DFT (LDA) run on rhombohedral MgS (magnesium sulphide) (R3m) finished: volume per atom = 22 A^3/atom; vs experiment: MgS (Fm-3m): volume 17.61 Å³/atom (diffraction)
PET-OMat-S (machine-learned potential) run on corundum-type chromic oxide, 5 GPa finished: volume per atom = 10 A^3/atom; vs experiment: Cr2O3 (R-3c) at ambient pressure: volume 9.64 Å³/atom (298 K, diffraction)
MACE-MPA-0+D3(BJ) (machine-learned potential) run on Janus SnSSe (P3m1) finished: volume per atom = 24 A^3/atom
PET-OMat-S (machine-learned potential) run on tetragonal Ba₂FeNbO₆ (BFN) (P4/mmm), under biaxial strain of +1.5% in the (001) plane (remark: not the ground state) finished: volume per atom = 14 A^3/atom
MACE-MPA-0 (machine-learned potential) run on hexagonal TaWCo₆ (P-6m2), under biaxial strain of -0.75% in the (0001) plane finished: volume per atom = 12 A^3/atom
DFT (PBEsol) run on HgZnSSe (R3m), at 4 GPa finished: volume per atom = 22 A^3/atom
PET-OMat-S (machine-learned potential) run on Hf2TiGeO8 (P2) finished: volume per atom = 13 A^3/atom
PET-OMat-S (machine-learned potential) run on rhombohedral LuFeCrO₄ (R3m) finished: volume per atom = 13 A^3/atom